- Ca<sub>2</sub>CuGa<sub>3</sub>Al<sub>4</sub> (C222): DFT (r2SCAN) density of states within about 0.4 eV of the Fermi level 0.249 states/eV per atom
- Hf<sub>2</sub>Ti<sub>3</sub>N<sub>4</sub> (P-3m1), Zr-for-Ti substitution (3-fold site), 1 out of 12: r²SCAN+rVV10 density of states within about 0.4 eV of the Fermi level 0.441 states/eV per atom
- Co<sub>4</sub>Sb<sub>4</sub>Te<sub>3</sub>S (P1): OFR2 (remark: doubtful: it includes the strain energy of another functional's geometry) formation energy -0.28 eV per atom
- copper germanate (C2/m), freestanding sheet, 1-layer slab: EV93 (remark: not the ground state) calculated band gap 0.61 eV; vs observed: bulk CuGeO3 (orthorhombic chain germanate, Pmma): band gap 3.5 eV (optical absorption)
- Ba<sub>3</sub>Mg<sub>2</sub>Zn (P4/mmm), Cd-for-Zn substitution, 1 out of 4: rev-vdW-DF2 density of states within about 0.4 eV of the Fermi level 0.940 states/eV per atom
- geikielite (MgTiO3) (R-3), Er substituting for Ti, 1 in 8: AK13 net spin moment of the cell 4 μB, largest spin moment on one atom 3.112 μB
- In<sub>3</sub>P<sub>2</sub>Sb (Pmm2): PET-OMat-S (machine-learned potential) volume 29.6 Å³ per atom
- ramsdellite titanium dioxide, Na-for-Ti substitution, 1 out of 8: DFT (PBEsol) net spin moment of the cell 3 μB, largest spin moment on one atom 0.905 μB
- YGaN<sub>2</sub> (P3m1), (11-20) slab, 3.5 Å thick layer: hybrid DFT (HSE06) surface energy 0.86 J/m²
- CuAlSnSe4 (I-4), Bi substituting for Sn, 1 in 5: r²SCAN+D3(BJ)-ATM net spin moment of the cell 1 μB, largest spin moment on one atom 0.109 μB
- Pd<sub>3</sub>AuSn<sub>2</sub>Sb<sub>6</sub> (R-3), neutral Sb antisite on the Sn site, relative to the pure elements, supercell of 24 atoms: DFT (PBEsol) formation energy -0.17 eV
- WSTe, Bi-for-Te substitution in a sheet, 1 out of 12: r²SCAN+rVV10 substitution energy 1.60 eV
- ZrNbMn<sub>2</sub> (Fm-3m), (110) slab, 6.5 Å thick layer: DFT (PBEsol) work function 4.33 eV
- Co<sub>8</sub>Ga (I4/mmm), Zn-for-Co substitution (next to 11 Co and 1 Ga), 6.25% Zn-doped: DFT (PBEsol) density of states within about 0.4 eV of the Fermi level 1.091 states/eV per atom, spin polarisation near the Fermi level -54.14 %, net spin moment of the cell 21.24 μB, largest spin moment on one atom 1.498 μB
- Ni6Cu2SnPb11 (Pm): DFT (r2SCAN) volume 21.5 Å³ per atom
- TiMo<sub>3</sub>N<sub>4</sub> (P3m1): r²SCAN+D3(BJ) formation energy -0.87 eV per atom
- V<sub>2</sub>Pt (Fmmm), (001) slab, 17.6 Å thick layer: optB88-vdW work function 4.56 eV
- LaAu9Zn3 (P-1): r²SCAN+D3(BJ)-ATM+SOC density of states within about 0.4 eV of the Fermi level 0.333 states/eV per atom
- paramontroseite vanadium dioxide, (100) slab, 13.9 Å thick layer: DFT (PBEsol) surface energy 0.48 J/m²
- Ba1 Ga1 O8 P2 (C2/m): DFT (r2SCAN) lattice constant a 8.112 Å, lattice constant b 5.169 Å, lattice constant c 7.780 Å
- SrMnTeO<sub>6</sub> (P312), neutral Kr interstitial, 27-atom supercell: hybrid DFT (HSE06) calculated widest gap near the Fermi level 3.172 eV, calculated gap between filled and empty levels 3.172 eV, net spin moment of the cell 9 μB, largest spin moment on one atom 2.796 μB
- SrMg<sub>2</sub>H<sub>6</sub> (P4/mmm), Au-for-Mg substitution, 1 out of 8: DFT (r2SCAN) net spin moment of the cell 1 μB, largest spin moment on one atom 0.258 μB
- Rb2RhF6 (P-3m1): WC density of states within about 0.2 eV of the Fermi level 0.830 states/eV per atom, spin polarisation near the Fermi level -98.13 %, largest spin moment on one atom 0.643 μB
- LuAu3 (Pmmn), (100) surface, 9.8 Å film: r²SCAN+rVV10 (remark: doubtful) density of states within about 0.2 eV of the Fermi level 0.341 states/eV per atom